Computed values

Within r²SCAN+rVV10, Sn2VS5Se [P3m1] is found to have a magnetization M of 0.11 μB/atom.
Li10Zn4O9 [P42/nmc] (+0.5% biaxial strain in the (001) plane) was studied in DD-RSH-CAM, where its theoretical energy gap equals 6.13 eV.
Within r²SCAN+rVV10, CSe2 (carbon diselenide) [Pa-3] (external pressure of 2 GPa) is found to have an electron effective mass m* of 1.43 m₀.
Within r²SCAN+rVV10, ordered Hf0.5Ti0.5Ag5 [I4/mmm] (+1% axial strain in the [001] direction) is found to have a theoretical energy gap of 0.00 eV.
Bi3Mg4K [P4/mmm] was studied in LDA, where its electron effective mass m* equals 0.05 m₀.
Ni2Ge2TeSe [P2_1] was studied in PBEsol, where its V/N equals 17.0 Å3/atom.
Within PBEsol, Cu3Pt2Rh2 [C2/m] is found to have a formation energy of -0.02 eV per atom.
Pt [R-3m] was studied in MS-PBEl, where its V/N equals 15.0 Å3/atom. In the lab, Pt (Fm-3m) shows a volume of 15.08 Å³/atom (diffraction).
CoRu7 [Fm-3m] (ε_biax = -1.6% in the (001) plane) was studied in r²SCAN, where its DOS within ~0.2 eV of EF equals 1.000 states/eV per atom, its strain energy per atom equals 11.87 meV/atom and its mean in-plane normal stress in the tension-positive convention equals -9.293 GPa.
BeMgSi2As4 [I-4] was studied in MN15, where its V/N equals 20.9 Å3/atom.
MnFe2 [C2/m] (+3% axial strain in the [010] direction) was studied in PET-OMat-S (machine-learned potential), where its V/N equals 11.2 Å3/atom.
C5H5ClIN [P2_1/m] (-0.75% axial strain in the [001] direction) was studied in GW (G0W0@r²SCAN), where its theoretical direct gap Eg,dir equals 4.703 eV.